Within DFT (PBEsol), tetragonal Al4CoCuTi4 [P4mm] (superlattice period 2 + 2) is found to have a formation energy per atom of -0.4 eV per atom.
orthorhombic SSeSr4Te2 [Pmm2] was studied in DFT (PBEsol), where its formation energy per atom equals -1.9 eV per atom.
Within DFT (r2SCAN), Hg2Cd2S2TeSe [R3m] (2 + 2 superlattice) is found to have a formation energy per atom of -0.4 eV per atom.
Within MACE-MPA-0 (machine-learned potential), tetragonal Ag2AsBaSb [I4mm] (superlattice period 1 + 1) is found to have a formation energy per atom of -0.5 eV per atom.
Within DFT-LDA, tetragonal BrClIn2 [P4/mmm] (superlattice period 1 + 1) is found to have a formation energy per atom of -0.8 eV per atom.
Within DFT (r2SCAN), tetragonal CoFeNi2 [P4/mmm] is found to have a formation energy per atom of -0.1 eV per atom.
Cu3Au-type Ir3Ti was studied in DFT-LDA, where its formation energy per atom equals -0.7 eV per atom.
rhombohedral CHfTi [R3m] (superlattice period 1 + 1) was studied in DFT (r2SCAN), where its formation energy per atom equals -0.8 eV per atom.
Within r2SCAN+D3(BJ), TiPt2S6 [R-3] is found to have a formation energy per atom of -0.8 eV per atom.
Within DFT (PBEsol), tetragonal CeCuOS [P4/nmm] is found to have a formation energy per atom of -2.0 eV per atom.
Within SevenNet-l3i5 (machine-learned potential), monoclinic CHfSiTi [Pm] is found to have a formation energy per atom of -0.8 eV per atom.
Within PET-OMat-S (machine-learned potential), Lu2MnNi2 [Immm] is found to have a formation energy per atom of -0.4 eV per atom.
TiRh2Si [I4/mmm] was studied in DFT (PBEsol), where its formation energy per atom equals -0.9 eV per atom.
Within MACE-MPA-0 (machine-learned potential), Ti2Ni3 [Cmcm] is found to have a formation energy per atom of -0.4 eV per atom.
Within WC, tetragonal Fe4GeMn2Si [P4/mmm] (superlattice period 1 + 1) is found to have a formation energy per atom of -0.2 eV per atom.
Within DFT (r2SCAN), triclinic AgAuLa2O4 [P-1] (superlattice period 1 + 1) is found to have a formation energy per atom of -2.4 eV per atom.
cubic AgCdY2 [Fm-3m] was studied in DFT (r2SCAN), where its formation energy per atom equals -0.4 eV per atom.
tetragonal GeSiV2Zr2 [P4mm] was studied in DFT (r2SCAN), where its formation energy per atom equals -0.8 eV per atom.
rhombohedral AsMnTe2 [R-3m] (superlattice period 2 + 2) was studied in DFT (PBEsol), where its formation energy per atom equals 0.1 eV per atom.
Within DFT (PBEsol), Pt2Co [I4/mmm] is found to have a formation energy per atom of -0.1 eV per atom.
orthorhombic Hf2SeZr [Cmcm] was studied in hybrid DFT (HSE06), where its formation energy per atom equals -0.7 eV per atom.
tetragonal MoNTa [P4/nmm] was studied in RPA@r2SCAN, where its formation energy per atom equals -0.8 eV per atom.
Within SG4, lautite (CuAsS) [Pnma] is found to have a formation energy per atom of -0.1 eV per atom. Measurements on it find a formation enthalpy of -64.3 kJ/mol, or -0.222 eV per atom (at 298 K, by electromotive force measurements).
tetragonal GeNdPt2Si [I4mm] (superlattice period 1 + 1) was studied in DFT (r2SCAN), where its formation energy per atom equals -0.9 eV per atom.
CoNiPdInSb [Pmc21] (2 + 2 superlattice) was studied in PET-OMat-S (machine-learned potential), where its formation energy per atom equals -0.2 eV per atom.
FeNi4 [I4/m] was studied in DFT (PBEsol), where its formation energy per atom equals 0.0 eV per atom.
tetragonal Ir2Pt2W [P4/m] (superlattice period 1 + 1) was studied in DFT (r2SCAN), where its formation energy per atom equals -0.2 eV per atom.
Within PET-OMat-S (machine-learned potential), tetragonal Fe2GeMn [P4/mmm] is found to have a formation energy per atom of -0.1 eV per atom.
orthorhombic Au3Mg [Pmmn] was studied in DFT (PBEsol), where its formation energy per atom equals -0.4 eV per atom.
orthorhombic Cr2ReTa4W [Pmm2] was studied in DFT-LDA (remark: doubtful: it includes the strain energy of another functional's geometry), where its formation energy per atom equals -0.1 eV per atom.
Within SevenNet-0 (machine-learned potential), rhombohedral GdKSe2 [R-3m] is found to have a formation energy per atom of -1.8 eV per atom.
Within DFT (r2SCAN), orthorhombic AlBi4InSr2 [Pmma] (superlattice period 2 + 2) is found to have a formation energy per atom of -0.4 eV per atom.